DFT results

DFT-PBEsol run on ordered In0.5Ga0.25Al0.25Sb (P3m1, trigonal), (0001) plane strained biaxially by +1.2% (remark: without LO-TO splitting) finished: highest phonon wavenumber at q = 0 (without LO–TO splitting) = 302 cm^-1
DFT-PBEsol run on intermetallic Co3Sn2 (R-3m, rhombohedral) finished: density of states within about 0.2 eV of the Fermi energy = 1.204 states/eV per atom, spin polarization near E_F = -50.65 %, maximum local spin moment = 0.451 μ_B
DFT (LDA) run on NiMnSb (I-4m2) (remark: not the ground state) finished: ΔH_f = -0.01 eV atom⁻¹
DFT-PBEsol run on chromium tin fluoride CrSnF6 (R-3, rhombohedral) (remark: doubtful) finished: maximum local spin moment = 2.921 μ_B
optB88-vdW run on Li2PNbS6 (R3, rhombohedral), [1-100] axis strained uniaxially by +1% finished: effective mass of electrons = 1.36 m0
DFT-r2SCAN run on lithium thallium chromium fluoride LiTlCrF6 (P-3, trigonal) finished: maximum local spin moment = 2.800 μ_B
MEAM (force field) run on 2H-silicon carbide (P63mc, hexagonal), (11-20) plane strained biaxially by -1% (remark: without LO-TO splitting) finished: highest phonon wavenumber at q = 0 (without LO–TO splitting) = 1269 cm^-1; vs expt.: unstrained SiC (3C (zinc blende), F-43m): highest zone-centre phonon = 797.5 cm⁻¹ (292 K, FTIR reflectance)
DFT-r2SCAN run on strontium zirconium ruthenium oxide Sr2ZrRuO6 (I4/m, tetragonal), (001) plane strained biaxially by +3.6% finished: calculated band gap E_g = 0.00 eV
SCAN run on intermetallic NiSn (Pm-3m, cubic) finished: density of states within about 0.2 eV of the Fermi energy = 0.495 states/eV per atom, mean Fermi velocity ⟨v_F⟩ = 6.183 10⁵ m/s
HSE06@PBE run on PbZrO2I2 (P4mm) finished: calculated minimum direct energy gap = 3.331 eV
DFT-PBEsol run on Ni4Bi3Sb (P-6m2) finished: atomic volume = 18.4 Å3/atom
SevenNet-l3i5 (machine-learned potential) run on tungsten chromium oxide W3CrO12 (P4/mmm, tetragonal) finished: atomic volume = 14.1 Å3/atom
WC run on LiH2OCl (Cmcm, orthorhombic) finished: atomic volume = 10.7 Å3/atom; vs expt.: volume = 11.10 Å³/atom (diffraction)
HSE06@PBE run on α-lithium aluminate, (0001) plane strained biaxially by -1% finished: calculated minimum direct energy gap = 8.307 eV
SevenNet-l3i5 (machine-learned potential) run on RbCuMnS2 (I-4m2), +1% biaxial strain in the (100) plane finished: atomic volume = 22.4 Å3/atom
DFT-PBE run on ScSbSeTe2, sheet finished: electron affinity χ = 4.72 eV
DFT-r2SCAN run on ordered Cd0.5Zn0.5S (P-6m2, hexagonal) finished: calculated band gap E_g = 1.10 eV
DFT-PBEsol run on Lu3InN4 (I4/mmm) finished: minimum optical phonon frequency ω_min at the Γ point (imaginary modes negative) = 117.5 cm^-1
MACE-MPA-0 (machine-learned potential) run on hafnium titanium tungsten carbide HfTiWC (P-6m2, hexagonal) finished: elastic stiffness c44 = 57.12 GPa, ν_H = 0.355, aggregate compressional wave velocity V_P = 4.698 km/s, speed of sound (shear waves, polycrystal) = 2.226 km/s, elastic Debye temperature θ_D = 302.4 K
PBE+U run on MgNiGeO4 (Imma) finished: magnetic moment per atom = 0.00 Bohr magnetons per atom
DFT-PBE run on HoRhNi2Ge2 (Cmmm) (remark: 4f levels left out) finished: calculated k-mesh bandgap (can be wider than the actual bandgap, values under 0.1 eV given as 0) = 0.00 eV
DFT-PBE run on NbN (Fm-3m) finished: atomic volume = 10.7 Å3/atom; vs expt.: volume = 10.47 Å³/atom (diffraction)
r2SCAN+rVV10 run on intermetallic Hf2Pd (I4/mmm, tetragonal) finished: compression modulus = 150 GPa
MACE-MPA-0+D3(BJ) (machine-learned potential) run on BaAl2TiO6 (P4/mmm) finished: elastic stiffness c44 = 77.09 GPa